C$_{4}$GeSi$_{9}$ (Cm), As replacing Si (site 4 of 9), 1 out of 18 by DFT-PBEsol (remark: doubtful: it relaxed to a cell whose proportions differ from the given one's by over 8%) -> density of states within about 0.4 eV of the Fermi level 0.153 states/eV per atom
GeHf$_{2}$SiV$_{2}$ (P4mm), neutral vacant Hf site (13-fold site), 24-atom supercell by DFT-PBEsol -> density of states within about 0.4 eV of the Fermi level 0.636 states/eV per atom
Fe$_{2}$P (P$\bar{6}$2m) by r2SCAN+rVV10 (remark: doubtful) -> density of states within about 0.4 eV of the Fermi level 0.573 states/eV per atom, spin polarisation near the Fermi level -62.06 %
Sn2S3Te (P3m1), neutral Te-on-Sn antisite (next to 3 S and 3 Te), 24-atom cell by DFT (LDA) (remark: doubtful) -> density of states within about 0.4 eV of the Fermi level 0.233 states/eV per atom
TiVSi4 (P21/m) by DFT-r2SCAN -> density of states within about 0.4 eV of the Fermi level 0.437 states/eV per atom
C$_{2}$SiW (P3m1), P replacing C (next to 4 Si), 1 out of 16 by DFT-PBEsol -> density of states within about 0.4 eV of the Fermi level 0.321 states/eV per atom
rocksalt HfN by DFT-PBE -> density of states within about 0.4 eV of the Fermi level 0.292 states/eV per atom, shear modulus (Hill average) 155.4 GPa, Young's modulus (Hill average) 391.2 GPa, elastic constant C11 596.8 GPa, elastic constant C12 107.2 GPa, elastic constant C44 113.7 GPa [experimental value: shear modulus 202 GPa (cubic), Young's modulus 411 GPa (rock salt), C11 679 GPa (295 K, neutron scattering), C12 119 GPa (rock salt), C44 150 GPa (rock salt)]
CdFeO$_{2}$ (R$\bar{3}$m), neutral vacant Cd site, 28-atom supercell by DFT-PBEsol -> density of states within about 0.4 eV of the Fermi level 0.484 states/eV per atom, spin polarisation near the Fermi level -94.22 %, net spin moment of the cell 30.28 μB, largest spin moment on one atom 3.814 μB
AlAs$_{2}$Ga$_{3}$N$_{2}$ (P3m1) by vdW-DF-C09 -> density of states within about 0.4 eV of the Fermi level 0.134 states/eV per atom
LiS$_{6}$Ti$_{3}$ (P$\bar{3}$m1), Zr replacing Ti (site 1 of 2), 1 out of 12 by GFN1-xTB (tight binding) (remark: doubtful: it relaxed to a cell whose proportions differ from the given one's by over 8%) -> density of states within about 0.4 eV of the Fermi level 0.800 states/eV per atom
GeSn (I$\bar{4}$m2), As replacing Ge, 12.5% As-doped, under +1.5% (001) epitaxial strain by DFT-PBE -> density of states within about 0.4 eV of the Fermi level 0.171 states/eV per atom
Ta3NbC3 (R3m), N substituting for C (site 2 of 3), 1 in 12 by MS2 -> density of states within about 0.4 eV of the Fermi level 0.294 states/eV per atom
Pd (Fm$\bar{3}$m) by WC (remark: doubtful) -> density of states within about 0.4 eV of the Fermi level 1.676 states/eV per atom
NiAs-type NiTe (P6$_{3}$/mmc), neutral Te antisite on the Ni site, +0.5% biaxial strain in the (0001) plane, 32-atom supercell by DFT-PBE -> density of states within about 0.4 eV of the Fermi level 0.625 states/eV per atom
Ti2HfCN2 (Immm), under -0.8% of biaxial strain in the (100) plane (on the ordered crystal's own axes) by revPBE -> density of states within about 0.4 eV of the Fermi level 0.319 states/eV per atom
AsCaSbZn$_{2}$ (P3m1) by DFT-r2SCAN -> density of states within about 0.4 eV of the Fermi level 0.029 states/eV per atom
HfPtSe$_{3}$Te (P3m1), P replacing Se (site 2 of 3), 8.33% P-doped, under -1% (0001) epitaxial strain by PBE+D3(BJ) -> density of states within about 0.4 eV of the Fermi level 0.294 states/eV per atom
CNNb$_{2}$ (Imm2), B replacing C, x_B = 12.5% by LAK -> density of states within about 0.4 eV of the Fermi level 0.527 states/eV per atom
S$_{4}$TaW (P$\bar{6}$m2), neutral vacant S site (next to 3 Ta), 24-atom supercell by DFT-r2SCAN (remark: doubtful) -> density of states within about 0.4 eV of the Fermi level 0.227 states/eV per atom
Heusler AlNi$_{2}$Ti by DFT-PBEsol -> density of states within about 0.4 eV of the Fermi level 0.766 states/eV per atom
CSi$_{3}$ (P3m1), N replacing C, 1 out of 9 by DFT-PBE -> density of states within about 0.4 eV of the Fermi level 0.206 states/eV per atom
Mo$_{2}$NbW (Cmm2), neutral vacant W site, 36-atom supercell by DFT-r2SCAN -> density of states within about 0.4 eV of the Fermi level 0.605 states/eV per atom
NbSi$_{2}$ (P3$_{2}$12), neutral vacant Nb site, 27-atom supercell by DFT-r2SCAN -> density of states within about 0.4 eV of the Fermi level 0.311 states/eV per atom
Hf$_{4}$N$_{3}$ (I4/mmm), neutral vacant N site (site 1 of 2), 35-atom supercell by DFT-r2SCAN -> density of states within about 0.4 eV of the Fermi level 0.424 states/eV per atom